Task: estimate the DFT (r2SCAN) result for 3R-AgAlO2 (-0.8% (0001) biaxial strain).
Answer: lattice constant a 2.856 Å, c-axis length 18.42 Å, crystal density 6.387 g cm⁻³, average nearest-neighbour interatomic distance 1.959 Å, minimum first-shell distance around O 1.908 Å and maximum first-shell bond length around oxygen 2.110 Å
Experiment gives unstrained AgAlO2 (3-layer polytype, R-3m) a = 2.89, c = 18.27 Å (powder).

Task: estimate the hybrid DFT (HSE06) result for Cs2SrMnI2Br4 in I4/mmm, No. 139.
Answer: lattice constant a 8.045 Å, c-axis length 12.38 Å, crystal density 4.068 g cm⁻³ and average nearest-neighbour interatomic distance 3.038 Å

Task: estimate the DFT (r2SCAN) result for CdIn2SnO6 in R3, No. 146 (ε_[1-100] = +1.5%, uniaxial).
Answer: lattice constant a 5.568 Å, c-axis length 14.57 Å, crystal density 7.169 g cm⁻³, average nearest-neighbour interatomic distance 2.104 Å, minimum first-shell distance around Cd 2.205 Å and maximum first-shell bond length around cadmium 2.518 Å

Q: What does DFT (PBEsol) give for In2TeS in Pmn2_1, No. 31 (ε_[001] = -1.2%, uniaxial)?
A: The lattice constant a is 4.192 Å, the unit-cell parameter b is 4.759 Å, the c-axis length is 11.00 Å, the crystal density is 5.892 g cm⁻³, the average nearest-neighbour interatomic distance is 2.617 Å and the minimum first-shell distance around In is 2.526 Å.

Q: What does hybrid DFT (HSE06) give for Ag2Ga2SSe3 in C2, No. 5?
A: The lattice constant a is 12.35 Å, the unit-cell parameter b is 6.003 Å, the c-axis length is 5.923 Å, the crystal density is 5.346 g cm⁻³, the average nearest-neighbour interatomic distance is 2.412 Å and the β (conventional cell) is 118.0 degrees.

Task: estimate the DFT (r2SCAN) result for BaAuIn3 in I4mm, No. 107.
Answer: lattice constant a 4.812 Å, c-axis length 12.05 Å, crystal density 8.079 g cm⁻³, average nearest-neighbour interatomic distance 2.956 Å, minimum first-shell distance around Ba 3.643 Å and maximum first-shell bond length around barium 3.927 Å

Task: estimate the DFT (r2SCAN) result for AcSCl in F-43m, No. 216 (+0.5% (111) biaxial strain).
Answer: lattice constant a 7.069 Å, crystal density 5.538 g cm⁻³, average nearest-neighbour interatomic distance 3.048 Å, minimum first-shell distance around Cl 3.052 Å, maximum first-shell bond length around chlorine 3.064 Å and relative change in the (111) interplanar spacing -0.576 %

Task: estimate the DFT (r2SCAN) result for BaTeO3 in P2_1/m, No. 11 (remark: doubtful: two programs disagree under PBEsol).
Answer: lattice constant a 4.623 Å and average distance from the Te site to its 3 nearest neighbors 1.871 Å
In the lab, it shows a = 4.633, b = 5.943, c = 7.104 Å (X-ray diffraction, on the paper's own axes).